Simulation summary

Pb5S2Se2Te (R3m) by DFT (r2SCAN) -> ΔH_f -0.64 eV per atom
BaBeGeO4 (Cm) by DFT-PBEsol -> lowest q = 0 optical phonon frequency ν_opt (minus sign if imaginary) -47.58 cm-1
LaPt3 (Pm-3m) by rSCAN (remark: doubtful) -> average Fermi velocity 4.661 10⁵ m/s
TaPtZn2 (P4mm) by DFT-PBEsol (remark: without LO-TO splitting) -> highest-frequency Γ mode without LO–TO splitting 209 cm-1
CsRbH2 (R3m) by B3LYP -> computed minimum direct band gap 4.050 eV
ordered Sr0.5Ca0.5Te (R-3m) by HSE06+BSE -> refractive index at 589 nm including excitonic effects 2.877
CaZr2SeO8 (Cmmm) by LAK (remark: doubtful: it includes the strain energy of another functional's geometry) -> ΔH_f -2.61 eV per atom
Zr2AuAl3 (R-3m) by PET-OMat-S (machine-learned potential) -> G_H 80.45 GPa, VRH-averaged elastic modulus E 197.0 GPa, C11 223.6 GPa, C12 52.25 GPa, C13 72.51 GPa, C33 233.5 GPa
TlMgGaCl6 (P312) by DFT-PBEsol -> CBM effective mass 1.16 m0
W3MoS7O (Pm) by HSE06+D3(BJ) -> orientationally averaged effective hole mass (harmonic average) 0.583 m0, G_H 57.28 GPa, VRH-averaged elastic modulus E 138.5 GPa, largest normal-mode wavenumber at the simulation cell's Brillouin-zone center 598.1 cm-1, excess enthalpy over a mechanical mixture of Pmm2 W3MoS8 and Pmm2 W3MoO8 46.52 meV atom⁻¹, ν_VRH 0.209
Zn3Si (Cmmm) by DFT (r2SCAN) -> density 6.382 g cm⁻³, mean distance to the closest neighbouring atom 2.679 Å, cell length a 5.610 Å, unit cell dimension b 7.766 Å, unit-cell parameter c 2.679 Å, average of the 12 shortest interatomic distances from the Zn site 2.743 Å
WMoSi2C4 (P3m1), -1% uniaxial strain along [0001] by SCAN -> computed E_gap 0.00 eV
Hg3Zn5S5Se3 (P3m1), +2.4% biaxial strain in the (0001) plane by Stillinger-Weber (force field) -> lowest q = 0 optical phonon frequency ν_opt (minus sign if imaginary) 24.15 cm-1
AuTaO3 (R-3c), on the lattice of AgTaO3 by hybrid DFT (HSE06) -> computed E_gap 2.08 eV
CaCu4As2 (R-3m), +4.5% shear strain between [0001] and [1-100] by r2SCAN+SOC -> density of electronic states g(E) within roughly 0.2 eV on either side of the Fermi level 0.183 states/eV per atom, strain energy E_s 2.106 meV atom⁻¹, τ_shear 0.976 GPa
LaPt2Al (R-3m) by HSE12s (remark: without LO-TO splitting) -> highest-frequency Γ mode without LO–TO splitting 305 cm-1
HgZn2Te3 (P3m1), +1.2% shear strain between [1-100] and [11-20] by hybrid DFT (HSE06) (remark: without LO-TO splitting) -> highest-frequency Γ mode without LO–TO splitting 184 cm-1
NbRuIrCo (Pmmm) by hybrid DFT (HSE06) -> volume 13.5 Å³/atom
Mg2Zr2Ga (I4/mmm) by MACE-MPA-0 (machine-learned potential) -> G_H 35.36 GPa, VRH-averaged elastic modulus E 90.02 GPa, C11 115.6 GPa, C12 44.71 GPa, C13 50.30 GPa, C33 80.06 GPa
MgCu2Zn4 (I4/mmm) by vdW-DF2 -> volume 16.5 Å³/atom
GeSn2 (P3m1), +3% uniaxial strain along [0001] by revTPSS -> density of electronic states g(E) within roughly 0.4 eV on either side of the Fermi level 0.156 states/eV per atom
MnP-type vanadium monosulfide by DFT-PBEsol -> volume 13.0 Å³/atom [measured: volume 14.11 Å³/atom (diffraction)]
ZnY4Se7 (Cm) by revPBE0 -> computed minimum direct band gap 2.558 eV
CsK2AsO4 (I-42m) by hybrid DFT (HSE06) -> computed minimum direct band gap 5.310 eV
YCuSn (P63mc), on the lattice of ZrCuSn by HISS (remark: without LO-TO splitting) -> highest-frequency Γ mode without LO–TO splitting 253 cm-1
Li3MoO3F3 (R3), at 3 GPa by PET-OMAD-S (machine-learned potential) -> volume 9.8 Å³/atom
In3PSb2 (Pmm2) by DFT-PBEsol -> ΔH_f -0.08 eV per atom
Sc2TiPt3 (Immm) by SOGGA11 -> ΔH_f -1.20 eV per atom
SrAlPdGe2 (I-4m2) by DFT-PBEsol -> density of electronic states g(E) within roughly 0.2 eV on either side of the Fermi level 0.244 states/eV per atom, orientationally averaged unscreened plasma frequency 4.265 eV, Drude plasma frequency for light polarized in the basal plane 4.582 eV, Drude ħω_p (c-axis component) 3.545 eV, direction-averaged ρλ 20.28 10⁻¹⁶ Ω m², ρλ perpendicular to the c-axis 18.02 10⁻¹⁶ Ω m²
CdZn3SeTe3 (Pmm2) by DFT-PBEsol -> B_0 51 GPa
Zr3In2Si (P4/mmm), on the lattice of Zr3In2Al by DFT (r2SCAN) -> density of electronic states g(E) within roughly 0.2 eV on either side of the Fermi level 0.560 states/eV per atom, orientationally averaged unscreened plasma frequency 4.186 eV, Drude plasma frequency for light polarized in the basal plane 4.958 eV, Drude ħω_p (c-axis component) 1.841 eV, direction-averaged ρλ 16.29 10⁻¹⁶ Ω m², ρλ perpendicular to the c-axis 11.89 10⁻¹⁶ Ω m²
Be2Zn2TeSe3 (Pm), -1% biaxial strain in the (100) plane by optB88-vdW -> strain energy E_s 1.871 meV atom⁻¹, average in-plane stress (tensile positive) -1.405 GPa